Computed values

According to GGA-PBE, a Se dopant on a Cl site (site 2 of 3) in ordered K0.8Na0.2Cl in R-3m, No. 166 (1/15 substitution) has a unit-cell parameter a of 4.410 Å, a lattice parameter c of 55.03 Å, an average distance from the dopant site to its 6 nearest neighbors of 3.295 Å and a change in cell volume per atom of 1.495 %.
According to r²SCAN, a neutral Mg-on-Pr antisite defect in Mg2Pr in Fd-3m, No. 227 (24 atoms per supercell) (remark: doubtful) has a density of states N(E) averaged over approximately EF ± 0.4 eV of 1.362 states/eV per atom, a spin polarisation in the vicinity of the Fermi level of 47.40 % and a net μ_spin per cell of 18.58 μ_B.
According to GGA-PBEsol, Br substituting for Te in PbCdTe2 in R-3m (1 in 14) has a substitutional energy of -0.85 eV.
At the GGA-PBEsol level, the (010) surface of Ga2Al3P5 in Cm (3.9 Å film) shows a surface formation energy of 0.77 J m⁻².
According to MS2, HfNbO4 in Pc (remark: doubtful: it includes the strain energy of another functional's geometry) has a formation energy of -3.07 eV/atom.
According to r²SCAN, a neutral Ge-on-W antisite (next to 10 Si) in W4GeSi7 in Amm2 (24-atom cell) has a density of states N(E) averaged over approximately EF ± 0.4 eV of 0.271 states/eV per atom.
At the LDA level, Fe2PtNi(110) in Pmmm, No. 47 (6.3 Å thick film) shows a workfunction of 5.40 eV.
At the GGA-PBEsol level, ScAl2N3(0001) in P-3m1, No. 164 (12.7 Å thick film) shows a conduction band minimum below the vacuum level of 1.44 eV.
According to GGA-PBE, P substituting for S in MnS in R-3m (1 in 14) (remark: doubtful) has a net μ_spin per cell of 0.001 μ_B and a largest on-site spin moment of 4.356 μ_B.
At the HSE06 level, In3Al3P2Sb4 in P3m1, No. 156 shows a theoretical ε(lowest unoccupied) − ε(highest occupied) of 0.065 eV.
At the GGA-PBE level, Si2CGe(11-20) in R3m, No. 160 (5.2 Å thick film) shows a ⟨dNN⟩ of 2.002 Å, a film thickness measured between the outermost atomic centers of 4.768 Å and a minimum atomic pair distance r_min of 1.806 Å.
Experiment gives TiO2 (P42/mnm) a volume of 10.41 Å³/atom (diffraction). At the Buckingham (force field) level, TiO2 in Pnma, No. 62 shows an atomic volume of 17.1 Å3/atom.